Computed values

1. TaSn2 (P6422): DFT (LDA) N(E) within ~0.2 eV of E_F 0.509 states/eV per atom
2. AuIF6 (Fm-3m): vdW-DF3-opt2 hole conductivity effective mass (directional harmonic mean) 0.513 m_0, energy relative to the Immm phase 0.00 meV per atom
3. BAl4P4As (R3m): PET-OMat-S (machine-learned potential) (remark: without LO-TO splitting) highest phonon wavenumber at q = 0 (without LO–TO splitting) 700 cm⁻¹
4. RbCuMnTe2 (I-4m2), -1.2% uniaxial strain along [001]: MACE-MPA-0 (machine-learned potential) average volume per atom 30 Å³/atom
5. YNbIr2Sb2 (Pmn21): mBEEF CBM effective mass 0.68 m_0
6. Mg3Zn2S2Te3 (Imm2): HISS calculated direct gap E_g,dir 2.740 eV
7. NbWPt2Te8 (Pmm2): OFR2 N(E) within ~0.4 eV of E_F 0.489 states/eV per atom
8. CoPt2Cu (P4/mmm): BEEF-vdW lowest q = 0 optical phonon frequency ν_opt (minus sign if imaginary) 80.56 cm⁻¹
9. Mo3PtB4 (Pmmm), uniaxially strained by +1.5% along [100]: DFT-r2SCAN N(E) within ~0.2 eV of E_F 0.452 states/eV per atom, E_strain 2.019 meV per atom, uniaxial stress (+ tensile, − compressive) 4.319 GPa
10. Hf2NiCu3AlGa (P3m1): DFT-r2SCAN a-axis lattice constant 4.139 Å, c 15.81 Å, theoretical density 9.953 g cm⁻³, average nearest-neighbor distance 2.515 Å, minimum first-shell coordination distance d_min of Hf 2.591 Å, d_max from Hf to its first coordination shell 3.176 Å
11. Ta7Cr (Pmmm): MS-B86bl N(E) within ~0.2 eV of E_F 1.094 states/eV per atom
12. Na2HCl (P4/mmm): PET-OMAD-S (machine-learned potential) bulk modulus K 24 GPa
13. C6F4I2 (P21/c), -2% biaxial strain in the (001) plane: HSE06+D3 average volume per atom 19 Å³/atom; vs measured: unstrained C6F4I2 (P21/c): volume 17.39 Å³/atom (180 K, diffraction)
14. MnCoGa (I4mm): PET-OMat-S (machine-learned potential) (remark: without LO-TO splitting) highest phonon wavenumber at q = 0 (without LO–TO splitting) 257 cm⁻¹
15. AuCu5 (Pmmn), uniaxially strained by -1.5% along [001]: PET-OMat-S (machine-learned potential) average volume per atom 13 Å³/atom
16. Pd8AgAu (P2/m): DFT-HSE06 (remark: doubtful: it includes the strain energy of another functional's geometry) ΔH_f 0.0 eV per atom
17. NaLi3Ta4O12 (Im-3): DFT-PBEsol lowest q = 0 optical phonon frequency ν_opt (minus sign if imaginary) 62.45 cm⁻¹, direction-averaged optical dielectric constant 5.526, polarization-averaged long-wavelength refractive index 2.351, birefringence n_∥ − n_⊥ relative to the optic axis 0.000
18. Mg2Ga (P-62c), at 4 GPa: DFT-PBEsol theoretical density 3.581 g cm⁻³, relative volume change -7.024 %; vs measured: Mg2Ga (P-62c) at ambient pressure: density 3.25 g/cm³ (single crystal, X-ray density)
19. CaPb2 (R-3m): DFT-r2SCAN average volume per atom 34 Å³/atom
20. C6H28N6S6Ge2 (P-1): DFT-r2SCAN (remark: doubtful) hole conductivity effective mass (directional harmonic mean) 9.107 m_0
21. Lu4CGa2 (I4/mmm): DFT-PBEsol ΔH_f -0.5 eV per atom
22. HfSn2S5Se (Cm), under 1 GPa pressure: r2SCAN+rVV10 average volume per atom 23 Å³/atom
23. ScY2GaN4 (Cmmm), fixed ScIn2GaN4 cell: DFT-HSE06 average nearest-neighbor distance 2.211 Å, average Y-site bond length (6 nearest neighbors) 2.258 Å
24. MoNi9As2 (P4/mmm), (110)-plane biaxial strain: +3.6%: SevenNet-l3i5 (machine-learned potential) E_strain 23.18 meV per atom, half-trace of the in-plane stress tensor (compression negative) 8.521 GPa
25. ordered Ni3Si0.5Ge0.5 (P4/mmm), 67% unlike-species pairs, P4/mmm ordering: DFT-r2SCAN average volume per atom 11 Å³/atom
26. NbCoCu4 (F-43m), (001)-plane biaxial strain: +1.5%: DFT (LDA) (remark: doubtful: the average over energy may be far from the value at the Fermi level itself, and can even change the other way) N(E) within ~0.2 eV of E_F 0.408 states/eV per atom
27. Sr2GeO4 (P21/c): rigid-ion Morse (force field) average volume per atom 16 Å³/atom
28. Mo8Ru (I4/mmm): SevenNet-0 (machine-learned potential) lowest q = 0 optical phonon frequency ν_opt (minus sign if imaginary) 79.29 cm⁻¹
29. Ir8Ni (I4/mmm): GFN1-xTB (tight binding) G_VRH 69.36 GPa, E_Hill 182.8 GPa, elastic stiffness constant C11 285.9 GPa, elastic stiffness constant C12 109.7 GPa, elastic stiffness constant C13 109.2 GPa, elastic stiffness constant C33 272.7 GPa
30. C12H10Cl2HgN2O4 (P-1): r2SCAN+D3(BJ) ΔH_f -0.4 eV per atom
31. CsKTl2Se4 (I4): r2SCANh (remark: doubtful: it includes the strain energy of another functional's geometry) energy difference ΔE with respect to the I422 arrangement having 100% dissimilar-atom pairs -2.468 meV per atom
32. Nb3Co2NiSi3 (P3m1): DFT-r2SCAN N(E) within ~0.2 eV of E_F 0.356 states/eV per atom